Computed values

1. antifluorite dirhodium phosphide: PW91 DOS within ~0.2 eV of E$_F$ 0.310 states/eV per atom, ⟨v$_F$⟩ 8.749 10⁵ m/s
2. Al$_5$Co$_3$Ru$_2$ [#187]: PBE volume per atom 13.7 Å³ per atom
3. AgIn$_3$Au$_2$ [#160]: PET-OMAD-S (machine-learned potential) single-crystal elastic constant C44 5.11 GPa
4. cubic Y2O3 [Ia-3]: PBE volume per atom 15.1 Å³ per atom; vs expt.: volume = 14.91 Å³/atom (diffraction)
5. CuAu-ordered AlGaN$_2$ [#115]: PBE crystallographic density D$_x$ 4.622 g/cm^3, average nearest-neighbour interatomic distance 1.923 Å, lattice parameter a 3.168 Å, c 4.463 Å, minimum pair distance r$_{min}$ around Ga sites 1.968 Å
6. Ge$_5$Si$_2$C [#156], (0001) biaxial strain, ε$_∥$ = +1%, ε$_⊥$ = 0: LDA DOS within ~0.2 eV of E$_F$ 0.079 states/eV per atom, strain energy per atom 2.313 meV atom⁻¹, average in-plane normal stress (+ tensile, − compressive) 2.091 GPa
7. AlSc$_5$N$_6$ [#12], +1% (001) biaxial strain: PBE volume per atom 11.2 Å³ per atom
8. Ag2Cu3Al3 [C2/m]: PET-OMat-S (machine-learned potential) ΔH$_f$ -0.07 eV per atom
9. AlN (aluminum nitride), nanosheet: PBE electron affinity (EA) 1.93 eV
10. MnFeCo2Ni4 [Pmm2], -0.5% uniaxial strain along [001]: PBEsol volume per atom 10.6 Å³ per atom
11. Sc2NiSe4 [Fd-3m]: PBE (remark: not the ground state) crystallographic density D$_x$ 4.768 g/cm^3, average nearest-neighbour interatomic distance 2.480 Å, lattice parameter a 10.90 Å, avg. NN distance at the Ni site (4 neighbors) 2.390 Å
12. ZrPbO$_2$Se [#123], at 12 GPa: r2SCAN volume per atom 17.3 Å³ per atom
13. MoNbSe$_4$, nanosheet, +2.25% equibiaxial in-plane strain: LDA work function Φ 5.82 eV
14. Heusler InNi$_2$Mg: PBE volume per atom 14.8 Å³ per atom
15. AlB$_6$N$_7$ [#42], at 2 GPa: r2SCAN+D3(BJ) electron band mass 0.49 m_0
16. WTiO$_4$ [#65], +1.2% (001) biaxial strain: CHGNet 0.3.0 (machine-learned potential) (remark: doubtful: it relaxed to a cell whose proportions differ from the given one's by over 8%) strain energy per atom 0.601 meV atom⁻¹, average in-plane normal stress (+ tensile, − compressive) 1.092 GPa
17. PbZnTa$_2$ [#47]: PBE ΔH$_f$ 0.44 eV per atom
18. NiCoCaP$_2$ [#119]: PBEsol lattice parameter a 3.838 Å, c 9.355 Å, crystallographic density D$_x$ 5.295 g/cm^3, average nearest-neighbour interatomic distance 2.386 Å, minimum first-shell coordination distance d$_{min}$ of Ca 2.958 Å, longest center-to-vertex distance in the Ca coordination polyhedron 3.025 Å
19. W3MoO12 [Pmm2], +3% uniaxial strain along [010], other dimensions held: SevenNet-0 (machine-learned potential) strain energy per atom 12.57 meV atom⁻¹, stress along the uniaxial loading direction (positive for tension) 9.157 GPa
20. rock-salt PbTe [Fm-3m], +1% uniaxial strain along [001]: PBE (remark: doubtful) average electronic part of the relative permittivity 26.61, polarization-averaged long-wavelength refractive index 5.159; vs expt.: unstrained PbTe (Fm-3m): electronic permittivity = 32.8, refractive index = 5.73 (long-wavelength limit, n infinity)
21. gamma-silicon nitride: PBEsol+D3 (remark: doubtful: it includes the strain energy of another functional's geometry) relative total energy (P31c phase taken as zero) 3.26 meV atom⁻¹
22. ScNbSe2Te2 [P-6m2]: LDA+SOC DOS within ~0.2 eV of E$_F$ 1.010 states/eV per atom
23. SnRuSr$_2$O$_6$ [#225]: MACE-MPA-0 (machine-learned potential) bulk modulus K 145 GPa
24. Zr$_2$HfSiO$_8$ [#8]: SCAN (remark: doubtful) electron band mass 0.98 m_0
25. GaInSSe, nanosheet, +0.5% equibiaxial in-plane strain: MS2 electron band mass 0.22 m_0
26. TiSi3O8 [C222]: PBEsol ΔH$_f$ -2.79 eV per atom
27. ReWS$_2$Se$_2$ [#187]: PBEsol DOS within ~0.2 eV of E$_F$ 0.364 states/eV per atom
28. VHI [P63/mmc]: BLYP magnetic moment 1.00 μ_B/atom
29. SbTe$_2$ [#164], keeping the NiTe$_2$ lattice: rev-vdW-DF2 DOS within ~0.2 eV of E$_F$ 0.465 states/eV per atom, ⟨v$_F$⟩ 11.52 10⁵ m/s
30. AuPtNb$_6$ [#200], -2.4% (001) biaxial strain: r2SCAN crystallographic density D$_x$ 11.66 g/cm^3, average nearest-neighbour interatomic distance 2.602 Å, minimum first-shell coordination distance d$_{min}$ of Pt 2.826 Å, longest center-to-vertex distance in the Pt coordination polyhedron 2.911 Å, strain along the (001) plane normal 1.462 %
31. PbS [F-43m]: HSE06 calculated E$_{gap}$ 1.22 eV; vs expt.: PbS (phase not stated): band gap = 0.41 eV (bulk value)
32. TaLa$_2$AsO$_8$ [#8], -3% (001) biaxial strain: PBE strain energy per atom 7.125 meV atom⁻¹, average in-plane normal stress (+ tensile, − compressive) -3.015 GPa